{"compound": "ZnTe", "space_group": "F-43m", "system": "+0.75% biaxial strain in the (111) plane", "method": "DFT (PBEsol)", "remark": "without LO-TO splitting", "top optical phonon [cm⁻¹]": 180, "observed": "unstrained ZnTe (zinc blende, F-43m): highest zone-centre phonon = 177 cm⁻¹ (single crystal, 300 K, off-resonance Raman)"}
{"compound": "As2 Ba1 O8 Ti1", "space_group": "P-3m1", "method": "PET-OMAD-S (machine-learned potential)", "remark": "without LO-TO splitting", "top optical phonon [cm⁻¹]": 968}
{"compound": "stannite-type Cu2CdGeTe4", "method": "DFT (PBEsol)", "energy of formation [eV per atom]": -0.13}
{"compound": "YCoNiB2", "space_group": "I-4m2", "method": "hybrid DFT (HSE06)", "volume [Å³ per atom]": 11.6}
{"compound": "ScGa2N3", "space_group": "Immm", "method": "mTASK", "theoretical smallest direct gap [eV]": 2.848}
{"compound": "Hg1 Mg1 Te3 Zn1", "space_group": "Pmm2", "method": "DFT (PBEsol)", "mean electron mass [electron masses]": 0.07}
{"compound": "tricalcium diphosphide", "space_group": "P-3m1", "method": "DFT (r2SCAN)", "volume [Å³ per atom]": 26.7}
{"compound": "Ag2 Mg1 Se3 Sn1 Te1", "space_group": "Cm", "method": "r2SCAN+SOC", "energy of formation [eV per atom]": -0.52}
{"compound": "Li4 N2 Sr1", "space_group": "I4_1/amd", "method": "DFT (r2SCAN)", "mean electron mass [electron masses]": 0.30}
{"compound": "Ti2W5", "space_group": "R-3m", "method": "PET-MAD-S 1.6 (machine-learned potential)", "lowest optical phonon at the zone centre (negative if imaginary) [cm⁻¹]": 111.5}
{"compound": "lithium aluminum disulfide", "space_group": "I-42d", "method": "GW (G0W0 from r2SCAN)", "theoretical band gap [eV]": 5.39}
{"compound": "Rh3AsP", "space_group": "I212121", "system": "+1.6% biaxial strain in the (100) plane", "method": "rev-vdW-DF2", "theoretical band gap [eV]": 0.00}